Simulation summary

At the HSE06 hybrid DFT level, Sr2ZnSn2OS6 (P-421m) (on the r2SCAN structure) shows a computed band gap of 3.12 eV. As measured, Sr2ZnSn2OS6 (P-421m) has a band gap of 3.52 eV (tetragonal). At the HSE06 hybrid DFT level, bixbyite dysprosium sesquioxide (single point on the r2SCAN geometry) (remark: 4f levels left out) shows a computed band gap of 5.50 eV. Experimentally, Dy2O3 (Ia-3) has a band gap of 5.0 eV. According to PBE0, CaSiN2 (Pbca) has a computed band gap of 5.50 eV. In experiments on CaSiN2 (Pbca), the optical gap is 4.16 eV (orthorhombic, approximate value, diffuse reflection spectrum). At the CAM-B3LYP level, monoclinic sodium metathioantimonite (C2/c) (single point on the r2SCAN geometry) shows a computed band gap of 4.13 eV. When it is measured, the band gap is 1.73 eV (monoclinic, powder, 300 K, UV-Vis diffuse reflectance). At the DD-RSH-CAM with spin-orbit coupling level, ferroelectric tin hexathiohypodiphosphate (single point on the r2SCAN geometry) shows a computed band gap of 3.07 eV. According to B3LYP, α-indium monochloride (P213) (geometry from r2SCAN plus rVV10 nonlocal correlation) (remark: it relaxed far from the starting structure) has a computed band gap of 3.19 eV. At the r2SCAN0 level, Rb(H2SeO3)(HSeO3) (P212121) (on the r2SCAN structure) shows a computed band gap of 6.63 eV. Measurements on Rb(H2SeO3)(HSeO3) (P212121) find an optical gap of 4.84 eV (single crystal, 293 K, optical absorption edge). At the HSE06 hybrid DFT level, cubic dimagnesium germanide shows a computed band gap of 0.52 eV. Experiment gives Mg2Ge (Fm-3m) a band gap of 0.74 eV (extrapolated to 0 K). According to B3LYP, beta-NaFeO2-type lithium gallium disulfide has a computed band gap of 4.30 eV. As measured, it has a band gap of 4.15 eV. According to DD-RSH-CAM with spin-orbit coupling, thallium arsenic selenide (R3m) (geometry from r2SCAN plus rVV10 nonlocal correlation) has a computed band gap of 0.90 eV. Experimentally, it has a band gap of 1.3 eV. At the r2SCANh level, Ag2Nb(S2)(P2S6) (Pnma) shows a computed band gap of 2.58 eV. At the HSE06 hybrid DFT level, rutile GeO2 (P42/mnm) shows a computed band gap of 3.82 eV. Measurements on it find a band gap of 4.68 eV (rutile, 10 K, optical absorption). According to PBE0, tetragonal europium(III) vanadate (I41/amd) has a computed band gap of 4.25 eV. According to vdW-DF3-opt2, TlAsSe2 (P21/c) has a computed band gap of 0.79 eV. At the DFT-LDA level, monazite-type strontium selenate shows a computed band gap of 3.87 eV. According to r2SCANh, CsSmCdSe3 (Cmcm) (remark: 4f levels left out) has a computed band gap of 3.15 eV. In the lab, CsSmCdSe3 (Cmcm) shows a band gap of 2.47 eV (single crystal, (010) face). At the an optimally tuned hybrid with spin-orbit coupling level, Sr4V2O4(Se2O5)(SeO3)4 (Fdd2) (single point on the r2SCAN geometry) shows a computed band gap of 5.25 eV. When it is measured, the band gap is 2.66 eV (powder, UV-vis diffuse reflectance). According to PBE+D3, tantalum(IV) chloride (C2/m) has a computed band gap of 1.09 eV. According to PBEsol-1/2, AlV4S8 (F-43m) (on the r2SCAN structure) has a computed band gap of 0.00 eV. At the QSGW level, orthorhombic diantimony triselenide (Pnma) (geometry from r2SCAN plus rVV10 nonlocal correlation) shows a computed band gap of 1.61 eV. In the lab, it shows a band gap of 1.2 eV (orthorhombic, 0 K, approximate). At the HSE06, corrected for spin-orbit coupling level, HfPtSn (F-43m) shows a computed band gap of 1.13 eV. According to G₀W₀@r2SCAN, Na2Zn3(SeO3)4 (C2/c) (single point on the r2SCAN geometry) has a computed band gap of 6.33 eV. At the HSE06 hybrid DFT level, caesium tetrachloromercurate (Pnma) shows a computed band gap of 4.43 eV. At the DFT-LDA level, orthorhombic bismuth sulphide shows a computed band gap of 1.09 eV. Experimentally, it has a band gap of 1.3 eV (298 K).